Task: estimate the vdW-DF-cx result for ordered Ta0.5Nb0.5N (P3m1).
Answer: near-Fermi-level density of states (DOS, window half-width ≈ 0.2 eV) 0.252 states/eV per atom and average Fermi velocity 3.235 10⁵ m/s

Task: estimate the PBE result for Ni3Cu4 (C2/m) (+1% strain applied along the [010] axis) (remark: doubtful).
Answer: near-Fermi-level density of states (DOS, window half-width ≈ 0.2 eV) 0.828 states/eV per atom and electron spin polarization in an energy window around EF -22.81 %

Q: What does LDA give for SnReSTe3 (P3m1) (pressure: 2 GPa)?
A: The near-Fermi-level density of states (DOS, window half-width ≈ 0.2 eV) is 0.588 states/eV per atom.

Task: estimate the PBE result for PtPdSi2 (Pmc21) (+2% (001) biaxial strain).
Answer: near-Fermi-level density of states (DOS, window half-width ≈ 0.2 eV) 0.257 states/eV per atom

Q: What does WC give for body-centered cubic Na?
A: The near-Fermi-level density of states (DOS, window half-width ≈ 0.2 eV) is 0.465 states/eV per atom, the average Fermi velocity is 10.58 10⁵ m/s, the G_Hill is 2.75 GPa, the isotropic Young's modulus in the Voigt–Reuss–Hill (VRH) scheme is 7.36 GPa, the single-crystal elastic constant C11 is 8.47 GPa and the single-crystal elastic constant C12 is 7.07 GPa.
Experimentally, it has a shear modulus of 2.1 GPa (Voigt-Reuss-Hill average of measured elastic constants), a Young's modulus of 6.8 GPa (bcc), a C11 of 7.3 GPa (300 K) and a C12 of 6.3 GPa (single crystal, 298 K).

Q: What does PBEsol give for ordered W0.5Mo0.5C (R-3m) (keeping the TaMoC2 lattice)?
A: The near-Fermi-level density of states (DOS, window half-width ≈ 0.2 eV) is 0.592 states/eV per atom and the average Fermi velocity is 6.006 10⁵ m/s.

Q: What does LDA give for FeNiB (Ima2) (+2.4% strain applied along the [010] axis)?
A: The near-Fermi-level density of states (DOS, window half-width ≈ 0.2 eV) is 0.782 states/eV per atom, the electron spin polarization in an energy window around EF is -43.34 % and the largest on-site spin moment is 2.104 μ_B.

Q: What does r2SCAN give for HfTi2V2N5 (R-3m) (+0.8% strain applied along the [0001] axis)?
A: The near-Fermi-level density of states (DOS, window half-width ≈ 0.2 eV) is 0.493 states/eV per atom, the energy relative to the unstrained structure is 0.687 meV/atom and the axial stress under uniaxial loading (tensile positive) is 2.871 GPa.